Simulation summary

TASK gives rhombohedral Cs$_2$FCl (space group R-3m) a calculated energy band gap of 7.97 eV.

optB86b-vdW predicts that Zr2TiAu (space group P4/mmm) (+1.6% biaxial strain in the (100) plane) (remark: doubtful) has a mean Fermi speed of 2.611 10⁵ m/s.

DFT-HSE06 predicts that tetragonal ordered BeSn$_{0.5}$Si$_{0.5}$P$_2$ (space group I-4) has a calculated energy band gap of 1.63 eV.

DFT-PBEsol predicts that trigonal Zr$_2$Cu$_4$ZnAl (space group P-3m1) (with the lattice vectors of Zr$_2$Ni$_4$ZnAl) has a DOS near E$_F$ (about ±0.2 eV) of 0.470 states/eV per atom.

SevenNet-0 (machine-learned potential) predicts that monoclinic KAlSe$_2$O$_8$ (space group C2/m) has a formation energy from the elements of -1.39 eV/atom.

DFT-HSE06 predicts that trigonal K$_2$InScS$_4$ (space group P-3m1) has a softest optical mode frequency at q = 0 (negative if unstable) of 48.40 1/cm.

DFT-PBEsol gives cubic KTaO$_3$ ([110], [001] shear strain component = +3.6%) (remark: without LO-TO splitting) an ω$_{max}$(Γ) of 544 1/cm. In the lab, unstrained KTaO3 (cubic perovskite, Pm-3m) shows a highest zone-centre phonon of 838 cm⁻¹ (295 K, infrared reflectance).

DFT-PBEsol gives tetragonal Zn$_3$SeTe$_2$ (space group I-4m2) a B$_0$ of 55 GPa.

DFT-r2SCAN gives Mg2AgGaTe4 (space group I-42m) (+4.5% uniaxial strain along [001]) a softest optical mode frequency at q = 0 (negative if unstable) of 41.97 1/cm.

DFT-PBEsol gives A15 Nb$_3$Te a resistivity ρ at 300 K of 31.5 μΩ cm.

PET-OMat-S (machine-learned potential) gives cubic IrPdCuGa (space group F-43m) (at p = 10 GPa) a softest optical mode frequency at q = 0 (negative if unstable) of 159.4 1/cm.

MVS gives full-Heusler MnFe$_2$Si (biaxially strained by +0.8% in the (110) plane) a magnetic moment per atom of 1.70 μB per atom. When unstrained MnFe2Si (Fm-3m) is measured, the saturation moment per atom is 0.4625 μB (2 K, spontaneous magnetization).

DFT-r2SCAN gives rhombohedral In$_4$C$_3$ (space group R-3m) a formation energy from the elements of 0.84 eV/atom.

RS-DDH predicts that Sr2GeO4 (space group P21/m) has a calculated energy band gap of 6.74 eV.

BEEF-vdW predicts that orthorhombic Ca$_2$CdTe$_2$S (space group Immm) (with the lattice vectors of Ca$_2$MgTe$_2$S) has a calculated energy band gap of 0.82 eV.

DFT-PBEsol predicts that tetragonal CoSc$_2$ (space group I4/mcm) (remark: without LO-TO splitting) has an ω$_{max}$(Γ) of 253 1/cm.